Simulation summary

Q: What does SevenNet-0+D3(BJ) (machine-learned potential) give for PtHfS$_{4}$ (P2/m) ((100) plane strained biaxially by +0.75%)?
A: The lowest optical-branch frequency at the BZ center (negative for an imaginary mode) is 42.69 cm⁻¹.

Task: estimate the DFT-LDA result for Sn$_{3}$Si$_{5}$ (P$\bar{4}$3m).
Answer: lowest optical-branch frequency at the BZ center (negative for an imaginary mode) 66.59 cm⁻¹

Q: What does GGA-PBEsol give for lithium bismuthate (LiBiO$_{3}$) (R$\bar{3}$c) (at the lattice parameters of LiNbO$_{3}$)?
A: The lowest optical-branch frequency at the BZ center (negative for an imaginary mode) is -254.2 cm⁻¹.

Task: estimate the MACE-MPA-0 (machine-learned potential) result for ScAlN2 (P4/mmm) (-1.6% biaxial strain in the (110) plane).
Answer: lowest optical-branch frequency at the BZ center (negative for an imaginary mode) 108.3 cm⁻¹

Task: estimate the rVV10 result for SbNbS$_{4}$ (P$\bar{6}$m2).
Answer: lowest optical-branch frequency at the BZ center (negative for an imaginary mode) 19.80 cm⁻¹

As measured, unstrained YPO4 (I41/amd) has a refractive index of 1.72. As measured, unstrained YPO4 (xenotime, I41/amd) has a size of the birefringence of 0.095 (at 589 nm).
Task: estimate the GGA-PBEsol result for xenotime YPO4 (I41/amd) (on the lattice of LuPO4).
Answer: lowest optical-branch frequency at the BZ center (negative for an imaginary mode) 85.32 cm⁻¹, ⟨ε$_{∞}$⟩ 3.370, n$_{avg}$ (long-wavelength limit, mean over directions) 1.836 and birefringence (n$_{e}$ − n$_{o}$) 0.102

Q: What does GGA-PBE give for orthorhombic iron ditelluride (-3% uniaxial deformation along [010], cell otherwise fixed)?
A: The lowest optical-branch frequency at the BZ center (negative for an imaginary mode) is 112.8 cm⁻¹.

Q: What does SevenNet-l3i5+D3(BJ) (machine-learned potential) give for Si$_{11}$GeN$_{16}$ (P1)?
A: The lowest optical-branch frequency at the BZ center (negative for an imaginary mode) is 157.0 cm⁻¹.

Task: estimate the SevenNet-0 (machine-learned potential) result for magnesium silicon nitride (MgSiN$_{2}$) (R3m) ((0001) plane strained biaxially by +1.5%).
Answer: lowest optical-branch frequency at the BZ center (negative for an imaginary mode) 209.4 cm⁻¹

Q: What does PET-MAD-S 1.6 (machine-learned potential) give for Al$_{4}$CuZr (Cmme)?
A: The lowest optical-branch frequency at the BZ center (negative for an imaginary mode) is 43.36 cm⁻¹.

Task: estimate the MEAM (force field) result for hexagonal close-packed titanium.
Answer: lowest optical-branch frequency at the BZ center (negative for an imaginary mode) 134.5 cm⁻¹

Task: estimate the PET-MAD-S 1.6 (machine-learned potential) result for HgRbCl$_{3}$ (Pm$\bar{3}$m).
Answer: lowest optical-branch frequency at the BZ center (negative for an imaginary mode) 44.89 cm⁻¹

Q: What does PET-OMat-S (machine-learned potential) give for CuPt-ordered GaInSb$_{2}$ (R3m) (+2% [11$\bar{2}$0] uniaxial strain)?
A: The lowest optical-branch frequency at the BZ center (negative for an imaginary mode) is 30.29 cm⁻¹.

Task: estimate the r2SCAN+rVV10 result for PtHfS$_{2}$Se$_{2}$ (Pm) (applied [010]–[100] shear of +3%).
Answer: lowest optical-branch frequency at the BZ center (negative for an imaginary mode) 68.41 cm⁻¹

Task: estimate the PET-OMAD-S (machine-learned potential) result for IrPb (R-3m).
Answer: lowest optical-branch frequency at the BZ center (negative for an imaginary mode) 101.0 cm⁻¹

Q: What does PET-OMAD-S (machine-learned potential) give for germanium(IV) oxide (GeO$_{2}$) (C222$_{1}$)?
A: The lowest optical-branch frequency at the BZ center (negative for an imaginary mode) is -62.13 cm⁻¹.

Task: estimate the PET-MAD-S 1.6 (machine-learned potential) result for PbGe$_{2}$Se$_{3}$ (P$\bar{3}$m1).
Answer: lowest optical-branch frequency at the BZ center (negative for an imaginary mode) -80.86 cm⁻¹

Q: What does PET-MAD-S 1.6 (machine-learned potential) give for HgCdSe$_{2}$ (P3m1) ((11$\bar{2}$0) plane strained biaxially by -3%)?
A: The lowest optical-branch frequency at the BZ center (negative for an imaginary mode) is 23.47 cm⁻¹.

Task: estimate the MACE-MPA-0 (machine-learned potential) result for W$_{2}$Ni (Fm$\bar{3}$m).
Answer: lowest optical-branch frequency at the BZ center (negative for an imaginary mode) 82.50 cm⁻¹

Task: estimate the r²SCAN result for alpha-MoB2 (P6/mmm) (+2.25% shear strain between [0001] and [11-20]) (remark: doubtful: differences from other cells or methods may come from unequal k-meshes, smearings or other settings).
Answer: lowest optical-branch frequency at the BZ center (negative for an imaginary mode) 277.7 cm⁻¹

Task: estimate the GFN1-xTB (tight binding) result for ZnIn6GeN8 (P3m1).
Answer: lowest optical-branch frequency at the BZ center (negative for an imaginary mode) 58.01 cm⁻¹

Q: What does GGA-PBEsol give for titanium(II) selenide (TiSe) (P6$_{3}$/mmc) ((0001) plane strained biaxially by +2.4%)?
A: The lowest optical-branch frequency at the BZ center (negative for an imaginary mode) is 170.4 cm⁻¹.

Q: What does r²SCAN give for RuMo (P$\bar{6}$m2) (at p = 5 GPa)?
A: The lowest optical-branch frequency at the BZ center (negative for an imaginary mode) is 130.7 cm⁻¹.

Measurements on unstrained CeO2 (Fm-3m) find an electronic permittivity of 5.31 (single crystal, transmissivity and reflectivity) and a refractive index of 2.4.
Q: What does GGA-PBE give for ceria (ceric oxide) (Fm$\bar{3}$m) (applied [110]–[001] shear of +1.5%)?
A: The lowest optical-branch frequency at the BZ center (negative for an imaginary mode) is 252.9 cm⁻¹, the ⟨ε$_{∞}$⟩ is 7.947 and the n$_{avg}$ (long-wavelength limit, mean over directions) is 2.819.